Computed values

Calculations on AsSn3Te7Zr [No. 8] (short dopant–dopant distance) with PET-OMat-S (machine-learned potential) (remark: doubtful: the cells may differ in a second way, such as a distortion that only some of them made, so their differences needn't come from the stated change) yield a pair association energy (negative favors association) of -1.864 eV. With SevenNet-0+D3(BJ) (machine-learned potential), we obtain for a neutral Te-on-Se antisite (site 3 of 3) in Ga2In2Se3Te [No. 160] (32-atom supercell, referenced to the pure elements) a formation energy E_f of 0.4 eV. With optB88-vdW, we obtain for a 2D form of AsBrZn2 [No. 160] (2-layer) a work function Φ of 4.1 eV. With DFT-PBE, we obtain for AgSn2(111) [No. 225] (7.9 Å thick film) a work function Φ of 4.0 eV. Calculations on a neutral Ni vacancy (site 2 of 2) in CoNi3Si8 [Cmmm] (24-atom cell, from the pure elements) with MACE-MPA-0 (machine-learned potential) yield a formation energy E_f of 2.6 eV. With DFT-r2SCAN, we obtain for PdSe2(010) [No. 205] (9.4 Å thick film) a calculated energy gap of 0.0 eV. Experimentally, bulk PdSe2 (layered pentagonal, Pbca) has a band gap of 0.5 eV (optical transmission and reflection). Calculations on orthorhombic GeNi with DFT (LDA) yield an electronic density of states near the Fermi level (within about 0.2 eV) of 0.292 states/eV per atom. Calculations on GaAlAsSb [R3m] with DFT-PBE yield a calculated minimum direct energy gap of 0.547 eV. Calculations on Ti2Co3GeSi3 [Amm2] with DFT (LDA) (remark: doubtful: it includes the strain energy of another functional's geometry) yield a heat of formation of -0.5 eV per atom. With DFT-r2SCAN, we obtain for As2Ga2InP(11-20) [No. 156] (10.3 Å thick film) an IP of 5.2 eV. Calculations on InW [No. 221] with DFT-PBEsol yield an electronic density of states near the Fermi level (within about 0.4 eV) of 0.966 states/eV per atom. With DFT-PBE, we obtain for Ga2InN3 [No. 8] (remark: doubtful: it includes the strain energy of another functional's geometry) a heat of formation of -0.2 eV per atom. Calculations on MoSe3TaTe [No. 156] with DFT-PBE (remark: doubtful) yield an electronic density of states near the Fermi level (within about 0.4 eV) of 0.420 states/eV per atom. With DFT-PBEsol, we obtain for beta-Sn(100) [No. 141] (14.8 Å thick film) a work function Φ of 4.2 eV. Measurements on it find a work function of 4.4 eV ((100) face). With DFT-r2SCAN, we obtain for Al at a substitutional site in Cu (1/27 substitution) (remark: doubtful: the k-mesh, or the interpolation on it, may be too coarse) an electronic density of states near the Fermi level (within about 0.4 eV) of 0.318 states/eV per atom. Calculations on Ni at the Si position (next to 2 Si and 4 Ti) in Si8Ti3W [No. 5] (1/24 substitution) with DFT-PBEsol yield a cell parameter a of 3.506 Å, a lattice parameter b of 13.24 Å, a cell parameter along the c axis of 7.121 Å, a mean distance between the dopant and its 6 nearest neighbours of 2.477 Å and an atomic volume change ΔΩ/Ω0 of -0.789 %. With PBE+D3(BJ), we obtain for a 2D form of AsHg3ISSe3 [No. 186] (3-layer) a cleaving energy of 0.5 J/m^2. With PET-MAD-S 1.6 (machine-learned potential), we obtain for Ag2BiCs4Sb [No. 38] a bulk elastic modulus of 15 GPa. With DFT-PBE, we obtain for CoFe(11-20) [No. 187] (6.2 Å thick film) (remark: doubtful) an electronic density of states near the Fermi level (within about 0.2 eV) of 2.601 states/eV per atom. With PW91, we obtain for Ni3Sn2(001) [No. 62] (12.3 Å thick film) an electronic density of states near the Fermi level (within about 0.2 eV) of 0.676 states/eV per atom. With DFT-PBE, we obtain for BGaNP(11-20) [No. 160] (9.6 Å thick film) a calculated energy gap of 0.9 eV. With PBE0@PBE, we obtain for ordered Ga0.5Al0.5N(010) [No. 26] (16.3 Å thick film) a calculated minimum direct energy gap of 4.486 eV. With CHGNet 0.3.0 (machine-learned potential), we obtain for delafossite CoO2Pd(10-10) [No. 166] (6.6 Å thick film) a specific surface energy of 0.9 J/m^2. Calculations on a (110)-cut slab of N2ScY (~10 Å thick ({100} of the parent cubic lattice)) with DFT-HSE06 yield a calculated minimum direct energy gap of 1.142 eV. Calculations on a neutral Mg vacancy defect in a sheet of ordered Mg0.5Cd0.5Cl2 (supercell of 24 atoms) with DFT-PBEsol yield an IP of 7.9 eV. With MACE-MPA-0+D3(BJ) (machine-learned potential), we obtain for S at the Br position in Al2BrClSe2 [No. 25] (ε_biaxial = -1.2%, strain plane (001) in the ordered-cell basis, doping level 1/4) an energy of substitution of 1.1 eV. With DFT (LDA), we obtain for Bi at the W position (site 1 of 2) in MoNbS8W2 [No. 156] (1/6 substitution) (remark: doubtful: it includes the strain energy of another functional's geometry) an energy of substitution of 5.7 eV. Calculations on AlInN4Sc2(010) [No. 12] (4.8 Å thick film) with PET-OMAD-S (machine-learned potential) yield a specific surface energy of 2.4 J/m^2. With DFT-r2SCAN, we obtain for C at the N position in cubic Cu3N (1/8 substitution) a cell parameter a of 3.797 Å, a mean distance between the dopant and its 6 nearest neighbours of 1.890 Å and an atomic volume change ΔΩ/Ω0 of 0.073 %. Calculations on O6PbSr2Zr [No. 127] with SCAN (remark: doubtful: it includes the strain energy of another functional's geometry) yield a heat of formation of -2.8 eV per atom. Calculations on P2Zn(001) [No. 92] (18.4 Å thick film) with HSE06@PBE yield an IP of 5.5 eV. With DFT-PBEsol, we obtain for Si6VW2(010) [No. 71] (7.8 Å thick film) an electronic density of states near the Fermi level (within about 0.2 eV) of 0.757 states/eV per atom.